Calculated properties

When SnSb (Fm-3m) is measured, the volume is 28.79 Å³/atom (diffraction).
Q: What does MS2 give for rock-salt tin antimonide in Fm-3m, No. 225?
A: The volume is 27.8 Å³/atom.

Experimentally, K2HgO2 (I4/mmm) has a volume of 21.42 Å³/atom (diffraction).
Task: estimate the DFT (r2SCAN) result for the potassium mercury oxide K2HgO2 in I4/mmm, No. 139.
Answer: volume 21.3 Å³/atom

Task: estimate the DFT (r2SCAN) result for In2AlN2Sb in I-4m2.
Answer: formation energy -0.36 eV/atom

As measured, KScO2 (R-3m) has a density of 3.46 g/cm³ (α-NaFeO2 type, powder) and a = 3.22, c = 18.3 Å (α-NaFeO2 type, powder).
Q: What does DFT (PBEsol) give for the potassium scandium oxide KScO2 in R-3m, No. 166?
A: The density is 3.568 g/cm³, the mean distance to the nearest neighbour is 2.281 Å, the lattice constant a is 3.206 Å, the lattice constant c is 18.20 Å and the mean distance from the Sc site to its 6 nearest neighbours is 2.145 Å.

In experiments on unstrained PtS (P42/mmc), the volume is 18.36 Å³/atom (diffraction).
Q: What does DFT (PBEsol) give for cooperite (platinum monosulfide) (+3% [001] uniaxial strain)?
A: The volume is 18.3 Å³/atom.

In experiments on Ir (Fm-3m), the volume is 14.15 Å³/atom (diffraction).
Task: estimate the DFT (PBE) result for fcc iridium in Fm-3m, No. 225.
Answer: volume 14.5 Å³/atom

Q: What does optB88-vdW give for the Nb-Mo compound NbMo in Pm-3m, No. 221?
A: The formation energy is -0.13 eV/atom.

Q: What does PET-OMat-S (machine-learned potential) give for TiTaCN in P3m1, No. 156?
A: The volume is 10.5 Å³/atom.